Calculated properties

1. C20H10N2 (space group P-1), under 6 GPa: PET-OMat-S+D3(BJ) (machine-learned potential) average volume per atom 8.0 Å³ per atom [lab value: C20H10N2 (P-1) at ambient pressure: volume = 10.24 Å³/atom (100 K, diffraction)]
2. Ti-Co-Pt compound Ti6CoPt (space group I4/mmm): r2SCAN+SOC D(E) averaged from about 0.2 eV below to about 0.2 eV above E_F 1.165 states/eV per atom
3. Ba2HgAs2 (barium mercury arsenide) (space group Cmc21): HSE06 calculated smallest direct gap 0.634 eV
4. Ir5Fe (space group Pm), at 4 GPa: PBEsol net magnetization 0.42 Bohr magnetons per atom
5. K2PbF2I4 (space group I4/mmm): HSE06 enthalpy of formation -1.36 eV atom⁻¹
6. Zr3B2 (zirconium boride) (space group P4/mbm): PBEsol bulk modulus B 155 GPa
7. Sr2CrF6 (space group Cmce): PBEsol average volume per atom 15.1 Å³ per atom
8. Zr-Rh-Fe-Al compound Zr3RhFe2Al3 (space group P-62m): HSE06 average volume per atom 16.0 Å³ per atom
9. V-Cr-Ru compound V6CrRu (space group Cmmm): BEEF-vdW (remark: doubtful: it includes the strain energy of another functional's geometry) enthalpy of formation -0.17 eV atom⁻¹
10. U4ReOsAl6 (space group P-3m1): PBEsol net magnetization 0.68 Bohr magnetons per atom
11. MnPd8 (space group I4/mmm), spins alternating (110) planes: PBEsol D(E) averaged from about 0.4 eV below to about 0.4 eV above E_F 1.305 states/eV per atom, maximum local spin moment 3.888 Bohr magnetons
12. LaScAl2O6 (lanthanum scandium aluminum oxide) (space group P4/mmm), under 6 GPa: PBEsol conduction-band effective mass 0.72 m0
13. PuPd2Si2 (plutonium palladium silicide) (space group I4/mmm), biaxially strained by +2.4% in the (110) plane: r2SCAN D(E) averaged from about 0.4 eV below to about 0.4 eV above E_F 0.907 states/eV per atom, maximum local spin moment 5.044 Bohr magnetons
14. Ti4VGe3 (titanium vanadium germanide) (space group I4/mcm), -1.2% axial strain in the [110] direction: r2SCAN mean strain normal to the load axis 0.259 %
15. MgSc3O (magnesium scandium oxide) (space group Cmmm): BEEF-vdW enthalpy of formation -1.23 eV atom⁻¹
16. V-Cu compound VCu7 (space group Fm-3m): PBEsol average volume per atom 11.8 Å³ per atom
17. C3H3N7Se3 (space group P-1): HSE06+D3(BJ) (remark: doubtful: it includes the strain energy of another functional's geometry) enthalpy of formation 0.38 eV atom⁻¹
18. infinite-layer CuSrO2, under 8 GPa: OFR2 average volume per atom 12.3 Å³ per atom
19. RhLi7 (space group Fm-3m), +2.25% shear strain between [001] and [110]: optB88-vdW D(E) averaged from about 0.2 eV below to about 0.2 eV above E_F 0.392 states/eV per atom, E_strained − E_unstrained 0.627 meV per atom, shear stress 0.560 GPa
20. BaAs2F8 (space group C2/m): r2SCAN+D3(BJ) average volume per atom 14.6 Å³ per atom
21. C7H3F2N (space group P21/m): rVV10 bulk modulus B 13 GPa
22. SiO2 (space group Cc), +1.5% biaxial strain in the (001) plane: MACE-MPA-0 (machine-learned potential) average volume per atom 16.3 Å³ per atom [lab value: unstrained SiO2 (Cc): volume = 14.65 Å³/atom (diffraction)]
23. Ca-Cd-Sn compound Ca4CdSn2 (space group R-3m), cell parameters taken from Ca4ZnSn2: LDA D(E) averaged from about 0.2 eV below to about 0.2 eV above E_F 0.197 states/eV per atom
24. SiGe (space group P-4m2): r2SCAN Voigt–Reuss–Hill shear modulus 62.77 GPa, Hill Young's modulus E_H 151.0 GPa, elastic stiffness constant C11 176.9 GPa, elastic stiffness constant C12 24.73 GPa, elastic stiffness constant C13 52.95 GPa
25. V2MoO8 (vanadium molybdenum oxide) (space group Cmm2), +0.75% axial strain in the [100] direction: r2SCAN conduction-band effective mass 0.97 m0
26. Zr2PdSi2 (zirconium palladium silicide) (space group C2/m): PBEsol enthalpy of formation -1.02 eV atom⁻¹
27. MgCo2O4 (magnesium cobalt oxide) (space group Fd-3m): LDA calculated E_gap 0.68 eV
28. AgAlS2 (space group Pna21), +1.5% uniaxial strain along [001]: r2SCAN+SOC average volume per atom 21.4 Å³ per atom [lab value: unstrained AgAlS2 (P3m1): volume = 18.14 Å³/atom (diffraction)]
29. Mo-Ru-Co-Al compound MoRuCoAl (space group Pmmm): r2SCAN net magnetization 0.45 Bohr magnetons per atom
30. TiO2-B: PBEsol conduction-band effective mass 2.00 m0 [lab value: TiO2 (anatase, I41/amd): electron mass = 1 m_e (approximate)]
31. ordered Sn0.2Ge0.8Se0.6Te0.4 (space group I4mm), biaxially strained by -1% in the (110) plane: r2SCAN conduction-band effective mass 0.16 m0
32. Ni-Au-In compound Ni2AuIn2 (space group P3m1): PBEsol enthalpy of formation -0.18 eV atom⁻¹